- TaGaCaSrO6 [I-4, tetragonal]: PBEsol (remark: doubtful) mean electron mass 1.96 m_e
- TiHfSr2O6 [P4/mmm, tetragonal], at p = 6 GPa: optB88-vdW (remark: doubtful) mean electron mass 0.65 m_e
- MgLiRbF4 [P4/mmm, tetragonal], at p = 8 GPa: LDA calculated band gap 5.73 eV
- NiPt3Si4 [Pm, monoclinic], -1% equibiaxial strain in (001): PBE lattice constant a 5.445 Å, lattice constant b 3.534 Å, lattice constant c 6.007 Å, density 10.87 g/cm³, mean distance to the nearest neighbour 2.388 Å, shortest distance from Si to its first shell of neighbours 2.357 Å
- ordered Ga2S1.5Te1.5 [Immm, orthorhombic], at p = 1 GPa: PET-OMat-S (machine-learned potential) volume 22.4 Å³/atom
- BaBPF10 [P-62m], +1.5% biaxial strain in the (0001) plane: PBE0@PBE calculated smallest direct gap 10.39 eV
- zinc-blende ScN: MS2 volume 14.7 Å³/atom; vs expt.: ScN (Fm-3m): volume = 10.94 Å³/atom (diffraction)
- Al4TeSeS2 [P3m1, trigonal]: LDA energy of formation -0.68 eV/atom
- willemite-II Si3N4, -1% [001] uniaxial strain: GFN1-xTB (tight binding) calculated band gap 4.55 eV; vs expt.: unstrained Si3N4 (amorphous): band gap = 5.0 eV (approximate value)
- HfNbN2 [P4/mmm], +1% uniaxial strain along [100]: PBEsol volume 10.9 Å³/atom
- ordered HgS0.5Se0.5 [P-4m2, tetragonal]: PET-MAD-S 1.6 (machine-learned potential) (remark: without LO-TO splitting) top optical phonon 217 cm-1
- Sn3Zr3N8 [P-6, hexagonal]: PET-OMAD-S (machine-learned potential) lowest optical phonon at the zone centre (negative if imaginary) -253.9 cm⁻¹
- NbSiC2 [P63mc, hexagonal]: optB88-vdW density of states within about 0.2 eV of the Fermi level 0.424 states/eV per atom
- Rh9Mo [P-6m2, hexagonal]: PET-MAD-S 1.6 (machine-learned potential) elastic constant C44 84.06 GPa, Poisson's ratio (Hill average) 0.310, longitudinal speed of sound in a polycrystal 5.653 km/s, transverse speed of sound in a polycrystal 2.965 km/s, elastic Debye temperature 409.9 K
- Al2WTaN4 [P3m1, trigonal]: PET-MAD-S 1.6 (machine-learned potential) elastic constant C44 93.69 GPa
- ZnSnO2 [P4mm]: r2SCAN+rVV10 mean electron mass 0.52 m_e
- Pb2SnTiO6 [R3m]: MACE-MPA-0 (machine-learned potential) lowest optical phonon at the zone centre (negative if imaginary) -99.08 cm⁻¹
- Co3Pt2Fe2 [I4/mmm, tetragonal], -1.5% equibiaxial strain in (100): MACE-MPA-0 (machine-learned potential) volume 12.6 Å³/atom
- γ-InSe [R3m, rhombohedral], +0.75% [11-20] uniaxial strain: PET-MAD-S 1.6+D3(BJ) (machine-learned potential) lowest optical phonon at the zone centre (negative if imaginary) 36.12 cm⁻¹
- Sn4Ni3Pd [Pm, monoclinic], (100) in-plane biaxial strain of +3%, no out-of-plane cell relaxation: PBEsol mean distance to the nearest neighbour 2.586 Å, shortest distance from Sn to its first shell of neighbours 2.531 Å, longest distance from Sn to its first shell of neighbours 2.829 Å
- Ni3CoGe2Si2 [Pmm2, orthorhombic], -3.6% [010] uniaxial strain, lateral dimensions fixed: PBEsol density of states within about 0.4 eV of the Fermi level 0.366 states/eV per atom, energy relative to the unstrained cell 10.92 meV/atom, uniaxial stress, positive in tension -8.097 GPa
- HfO2 [P42/nmc]: WC calculated smallest direct gap 4.617 eV; vs expt.: HfO2 (phase not stated): smallest direct gap = 5.9 eV
- Mg2Zn3O5 [Imm2]: SevenNet-l3i5 (machine-learned potential) energy of formation -1.91 eV/atom
- Ag3LiCl2Br2 [P4mm, tetragonal]: PET-OMAD-S (machine-learned potential) lowest optical phonon at the zone centre (negative if imaginary) -104.0 cm⁻¹